First-principles data

| Crystal | Symmetry | Case | Functional | Result | measured |
|---|---|---|---|---|---|
| beta-Ni₂P₂O₇ | - | - | DFT (r2SCAN) | density 4.21 g/cm^3; cohesive energy per atom 5.25 eV per atom | density = 4.1698 g/cm³ (β, single crystal, 853 K, X-ray density, high-temperature Weissenberg X-ray) |
| rhombohedral MnNiLa₂O₆ | R3̄ | start: r²SCAN | G0W0 from r2SCAN | Eg (G0W0/r2SCAN) 2.72 eV; minimum direct quasiparticle gap within a single spin channel (G_0W_0, r²SCAN starting point) 3.22 eV; spin splitting of the conduction band edge (r2SCAN+G0W0) 0.45 eV; exchange splitting of the valence band maximum from G₀W₀ on top of r²SCAN 0.05 eV | MnNiLa2O6 (P21/c): band gap = 1.4 eV |